First-principles data

formula & symmetry & system & measured & functional & remark & result \\
\hline
ordered LaCo$_2$Si$_{0.5}$Ge$_{0.5}$N & Amm2 & moments aligned ferromagnetically & - & BEEF-vdW & - & electronic density of states near the Fermi level (within about 0.4 eV) 0.776 states/eV per atom; spin polarization near the Fermi level 7.82 %; maximum site-projected spin moment 0.434 Bohr magnetons \\
IrU & P2$_1$/c & - & ordered moment = 0.6 μB (for U) & optPBE-vdW & - & electronic density of states near the Fermi level (within about 0.4 eV) 2.422 states/eV per atom; spin polarization near the Fermi level 43.75 %; maximum site-projected spin moment 1.368 Bohr magnetons \\
CuPt$_{12}$Mn$_3$ & P4/mmm & - & - & MN15-L & - & electronic density of states near the Fermi level (within about 0.4 eV) 0.725 states/eV per atom; spin polarization near the Fermi level -0.27 %; maximum site-projected spin moment 4.317 Bohr magnetons \\
Al$_2$PtCo & P2$_1$ & - & - & BEEF-vdW & - & electronic density of states near the Fermi level (within about 0.4 eV) 0.556 states/eV per atom; spin polarization near the Fermi level -30.58 %; maximum site-projected spin moment 0.755 Bohr magnetons \\
VWS₃Se & P3m1 & under 6 GPa pressure & - & r2SCAN+D3(BJ)-ATM & - & electronic density of states near the Fermi level (within about 0.4 eV) 0.188 states/eV per atom; spin polarization near the Fermi level -49.88 %; maximum site-projected spin moment 0.867 Bohr magnetons \\
CuNb$_4$Te$_8$ & F-43m & - & - & mBEEF & - & electronic density of states near the Fermi level (within about 0.4 eV) 0.810 states/eV per atom \\
Rh$_3$Pt$_{12}$Co & P4/mmm & - & - & r²SCAN & - & electronic density of states near the Fermi level (within about 0.4 eV) 1.334 states/eV per atom; spin polarization near the Fermi level -2.12 %; maximum site-projected spin moment 2.263 Bohr magnetons \\
Fe2Co7Pt3 & Cm & - & - & HSE12s & - & electronic density of states near the Fermi level (within about 0.4 eV) 0.277 states/eV per atom; spin polarization near the Fermi level -26.97 %; maximum site-projected spin moment 3.577 Bohr magnetons \\
ZrNbLa$_4$O$_{10}$ & Amm2 & - & - & rSCAN & - & electronic density of states near the Fermi level (within about 0.4 eV) 0.384 states/eV per atom \\
AlNiLa$_2$O$_6$ & R-3 & AFM stacking of FM (0001) layers & - & PBEsol & - & electronic density of states near the Fermi level (within about 0.4 eV) 0.242 states/eV per atom; maximum site-projected spin moment 0.696 Bohr magnetons; energy with respect to the ferromagnetically initialized state 11.09 meV per Ni atom \\
Ru-Co-Pt-Al compound Ru$_4$CoPtAl$_6$ & P4/mmm, no. 123 & (001) plane strained biaxially by -1% & - & r²SCAN & - & electronic density of states near the Fermi level (within about 0.4 eV) 0.538 states/eV per atom; E(ε) − E(0) 3.144 meV atom⁻¹; mean biaxial stress (tension positive) -3.852 GPa \\
Cu$_3$Ta & Pmmn & - & - & LDA & - & electronic density of states near the Fermi level (within about 0.4 eV) 0.351 states/eV per atom \\
Au$_2$SrBa$_3$O & Cmme & - & - & optB88-vdW & - & electronic density of states near the Fermi level (within about 0.4 eV) 0.740 states/eV per atom \\
cubic perovskite PbMoO3 & Pm-3m & - & - & HSE06 & - & electronic density of states near the Fermi level (within about 0.4 eV) 0.318 states/eV per atom \\
NbVS4 & C2/m & - & - & LDA & - & electronic density of states near the Fermi level (within about 0.4 eV) 0.691 states/eV per atom; spin polarization near the Fermi level -6.00 %; maximum site-projected spin moment 0.680 Bohr magnetons \\
Ni$_{15}$CoFe$_4$ & P4/mmm & - & - & r²SCAN & - & electronic density of states near the Fermi level (within about 0.4 eV) 0.710 states/eV per atom; spin polarization near the Fermi level -59.79 %; maximum site-projected spin moment 3.215 Bohr magnetons \\
Co$_{10}$MoNb & R-3 & - & - & r²SCAN & - & electronic density of states near the Fermi level (within about 0.4 eV) 0.962 states/eV per atom; spin polarization near the Fermi level -48.78 %; maximum site-projected spin moment 1.544 Bohr magnetons \\
Co$_6$ZrGe$_4$Si$_2$ & P-6m2 & - & - & r²SCAN & - & electronic density of states near the Fermi level (within about 0.4 eV) 0.568 states/eV per atom \\
Y4Sb3Bi & Pmmm & - & - & rMS-RPBEl & - & electronic density of states near the Fermi level (within about 0.4 eV) 0.137 states/eV per atom \\
Co2FeSi & Fm-3m & - & ordered moment = 2.6 μB (L2_1 full Heusler, for Fe, 300 K, XMCD at L2) & optB88-vdW & - & electronic density of states near the Fermi level (within about 0.4 eV) 1.195 states/eV per atom; spin polarization near the Fermi level -68.86 %; maximum site-projected spin moment 2.618 Bohr magnetons \\
ordered SnSe$_{0.25}$S$_{0.75}$Te & Cm & +1.2% [010]/[100] shear strain & - & r2SCAN+D3(BJ) & - & electronic density of states near the Fermi level (within about 0.4 eV) 0.174 states/eV per atom; E(ε) − E(0) 0.119 meV atom⁻¹; shearing stress (τ) 0.114 GPa \\
CoNb$_{15}$ & Cmmm & [010] axis strained uniaxially by +0.8% & - & HSE06 & - & electronic density of states near the Fermi level (within about 0.4 eV) 0.962 states/eV per atom \\
C$_{10}$H$_6$Br$_2$AgI$_4$N$_2$ & P-1 & pressurized to 1 GPa & - & r2SCAN+D3(BJ) & doubtful: the average over energy may be far from the value at the Fermi level itself, and can even change the other way & electronic density of states near the Fermi level (within about 0.4 eV) 0.114 states/eV per atom \\
Nb$_6$C$_5$S & P-31m & - & - & LDA & - & electronic density of states near the Fermi level (within about 0.4 eV) 0.470 states/eV per atom \\